DFT results

As measured, YTiO3 (Pnma) has a volume of 11.55 Å³/atom (293 K, diffraction). r2SCAN+D4 gives perovskite YTiO3 [Pnma] an average volume per atom of 11.4 A^3/atom.

Experimentally, BaV2O5(SeO3) (Pnma) has a volume of 14.02 Å³/atom (296 K, diffraction). PBE0 predicts that BaV2O5(SeO3) [Pnma] has an average volume per atom of 14.4 A^3/atom.

In the lab, BaFeO10Si4 (P4/ncc) shows a volume of 14.19 Å³/atom (diffraction). DFT-PBEsol gives gillespite (BaFeO<sub>10</sub>Si<sub>4</sub>) an average volume per atom of 14.3 A^3/atom.

Experimentally, Na2O11Ta4 (R-3c) has a volume of 11.99 Å³/atom (diffraction). vdW-DF-cx gives natrotantite (Na<sub>2</sub>O<sub>11</sub>Ta<sub>4</sub>) an average volume per atom of 12.0 A^3/atom.

Measurements on BaGe2 (I41/amd) find a volume of 27.93 Å³/atom (diffraction). rev-vdW-DF2 predicts that ThSi2-type barium digermanide has an average volume per atom of 28.0 A^3/atom.

r2SCANh predicts that LiCu3TiS4 [P-43m] has an average volume per atom of 18.3 A^3/atom.

In experiments on Ti2O3 (R-3c), the volume is 10.44 Å³/atom (diffraction). PET-OMat (a learned potential that was trained on PBE), at its own relaxed structure and not DFT's gives corundum-type titanium(III) oxide an average volume per atom of 10.6 A^3/atom.

DFT-HSE06 predicts that lanthanum oxysulfate (La<sub>2</sub>O<sub>2</sub>(SO<sub>4</sub>)) [C2/c] has an average volume per atom of 13.8 A^3/atom.

Experiment gives Ni31Si12 (P321) a volume of 11.01 Å³/atom (diffraction). MS2 predicts that Ni31Si12 [P321] has an average volume per atom of 10.6 A^3/atom.

As measured, Bi2Mo2O9 (P21/c) has a volume of 14.81 Å³/atom (diffraction). PBE+D3 gives beta-Bi<sub>2</sub>Mo<sub>2</sub>O<sub>9</sub> (remark: D3 may have made this false) an average volume per atom of 14.9 A^3/atom.

Experimentally, BiPS4 (Ibca) has a volume of 24.13 Å³/atom (diffraction). DFT (LDA) predicts that BiPS4 [Ibca] has an average volume per atom of 22.3 A^3/atom.

In experiments on I (Cmce), the volume is 41.15 Å³/atom (100 K, diffraction). DFT-r2SCAN predicts that orthorhombic iodine has an average volume per atom of 44.2 A^3/atom.

Measurements on IrSn2 (Fm-3m) find a volume of 21.22 Å³/atom (diffraction). revPBE+D3 predicts that IrSn<sub>2</sub> [Fm-3m] has an average volume per atom of 21.2 A^3/atom.

r2SCAN+D3 predicts that nickel phosphorus trisulfide (NiPS<sub>3</sub>) [C2/m] has an average volume per atom of 18.4 A^3/atom.

In experiments on CeIn3 (Pm-3m), the volume is 25.80 Å³/atom (diffraction). DFT (LDA) gives CeIn3 [Pm-3m] an average volume per atom of 23.9 A^3/atom.

As measured, LaPd3 (Pm-3m) has a volume of 18.85 Å³/atom (diffraction). r2SCAN+rVV10 gives L12 LaPd<sub>3</sub> [Pm-3m] an average volume per atom of 18.2 A^3/atom.

Experiment gives O21Pb4Se6V2 (Fdd2) a volume of 15.07 Å³/atom (296 K, diffraction). vdW-DF2 predicts that O<sub>21</sub>Pb<sub>4</sub>Se<sub>6</sub>V<sub>2</sub> [Fdd2] has an average volume per atom of 16.5 A^3/atom.

Experimentally, Cu2O(SO4) (C2/m) has a volume of 11.94 Å³/atom (diffraction). DFT (LDA) gives dolerophanite (copper oxysulfate) an average volume per atom of 11.3 A^3/atom.

Measurements on CdCu2S4Si (Pmn21) find a volume of 19.24 Å³/atom (diffraction). vdW-DF2 predicts that wurtz-stannite CdCu<sub>2</sub>S<sub>4</sub>Si has an average volume per atom of 21.3 A^3/atom.

As measured, MgSiP2 (I-42d) has a volume of 20.65 Å³/atom (diffraction). AM05 predicts that chalcopyrite magnesium silicon phosphide [I-42d] has an average volume per atom of 20.8 A^3/atom.

Experiment gives CuFeS2 (I-42d) a volume of 18.22 Å³/atom (diffraction). MS2 gives CuFeS2 [I-42d] an average volume per atom of 17.9 A^3/atom.

In experiments on Nb3Ge (Pm-3n), the volume is 17.25 Å³/atom (diffraction). vdW-DF3-opt2 gives A15 niobium-germanium [Pm-3n] an average volume per atom of 16.9 A^3/atom.

As measured, CdMoTeO6 (P-421m) has a volume of 14.05 Å³/atom (diffraction). SCAN predicts that cadmium telluromolybdate (CdMoTeO<sub>6</sub>) [P-42<sub>1</sub>m] has an average volume per atom of 14.0 A^3/atom.

In experiments on LiInS2 (Pna21), the volume is 22.43 Å³/atom (diffraction). revPBE+D3 predicts that LiInS2 [Pna21] has an average volume per atom of 21.9 A^3/atom.

r2SCAN+D3 gives A15 triniobium aluminide [Pm-3n] an average volume per atom of 17.1 A^3/atom.

Experimentally, ThSi2 (P6/mmm) has a volume of 20.38 Å³/atom (diffraction). r2SCAN0 gives thorium disilicide (ThSi<sub>2</sub>) [P6/mmm] an average volume per atom of 20.2 A^3/atom.

Experimentally, BaCO3 (Pnma) has a volume of 15.19 Å³/atom (diffraction). vdW-DF3-opt2 predicts that witherite (BaCO3) [Pnma] has an average volume per atom of 15.0 A^3/atom.

Experimentally, HoRh2 (Fd-3m) has a volume of 17.06 Å³/atom (diffraction). vdW-DF2 gives HoRh<sub>2</sub> [Fd-3m] an average volume per atom of 19.1 A^3/atom.

In the lab, AgNbO3 (Pbcm) shows a volume of 12.15 Å³/atom (292 K, diffraction). DFT (LDA) predicts that silver niobate (AgNbO<sub>3</sub>) [Pbcm] has an average volume per atom of 11.6 A^3/atom.

Experiment gives Er (P63/mmc) a volume of 30.50 Å³/atom (43 K, diffraction). RPBE gives erbium (Er) [P6<sub>3</sub>/mmc] an average volume per atom of 32.2 A^3/atom.

Experiment gives MoI2 (Cmce) a volume of 34.64 Å³/atom (diffraction). rev-vdW-DF2 gives MoI2 [Cmce] an average volume per atom of 34.9 A^3/atom.

Measurements on As2Os (Pnnm) find a volume of 16.66 Å³/atom (298 K, diffraction). AM05 predicts that marcasite-type As<sub>2</sub>Os has an average volume per atom of 16.7 A^3/atom.